First-principles data

PBE0@PBE gives HfZnO3 (R3c, No. 161) a calculated minimum direct band gap of 6.196 eV. PBE0@PBE predicts that rutile hafnium oxide (P42/mnm, No. 136) has a calculated minimum direct band gap of 6.483 eV. As measured, HfO2 (monoclinic, P21/c) has a smallest direct gap of 5.61 eV (powder, 300 K, diffuse reflectance). r2SCAN+D3(BJ)-ATM gives ordered Cd0.5Zn0.5Se (R3m, No. 160) a calculated minimum direct band gap of 1.229 eV. Measurements on Cd0.5Zn0.5Se (alloy, F-43m) find a band gap of 2.1 eV (experimental value quoted from Adachi's 2009 compilation). HSE06 hybrid DFT gives orthorhombic SiS2 (Ibam) (-2.25% uniaxial strain along [010]) a calculated minimum direct band gap of 4.115 eV. PBE+D3(BJ) gives hafnium tetrachloride (HfCl4) (P2/c, No. 13) (uniaxial [001] strain of -1%) a calculated minimum direct band gap of 4.002 eV. WC gives AgYTe2 (P-421m, No. 113) (uniaxially strained by +2% along [110], zero transverse strain) a calculated minimum direct band gap of 0.867 eV. DFT (PBEsol) gives CuLi2NaO2 (I4mm, No. 107) ((001) biaxial strain, ε = +3%) a calculated minimum direct band gap of 2.696 eV. DFT (PBE) gives ordered Sn0.25Ge0.75O2 (C2/m, No. 12) ((001) biaxial strain, ε = +0.5%) a calculated minimum direct band gap of 0.802 eV. HSE06 hybrid DFT gives Li3Te4SbO12 (P1, No. 1) a calculated minimum direct band gap of 3.797 eV. HSE06@PBE predicts that Cd2SeTe (P3m1) has a calculated minimum direct band gap of 0.935 eV. DFT (PBE) gives rock salt lithium chloride (Fm-3m, No. 225) ((111) in-plane biaxial strain of +3%, no out-of-plane cell relaxation) a calculated minimum direct band gap of 6.105 eV. Experimentally, unstrained LiCl (rock-salt, Fm-3m) has a band gap of 9.5 eV (approximate). HSE06@PBE predicts that Zn3CdMg2O6 (P3m1, No. 156) ((0001) in-plane biaxial strain of +3%, no out-of-plane cell relaxation) has a calculated minimum direct band gap of 1.931 eV. HSE06@PBE gives ordered Hf0.5Zr0.5GeO4 (I-4, No. 82) ((100) biaxial strain, ε = +2%) a calculated minimum direct band gap of 5.760 eV. HSE06@PBE predicts that ordered Mg0.5Cd0.5SnO3 (R3, No. 146) (uniaxial [0001] strain of +3%) has a calculated minimum direct band gap of 3.407 eV. revPBE gives Li2HfMoO6 (R3) (+1.6% biaxial strain in the (0001) plane, other dimensions held) a calculated minimum direct band gap of 3.074 eV. PBE+D3(BJ) gives BiBa3Na3P2 (P-6, No. 174) a calculated minimum direct band gap of 0.498 eV.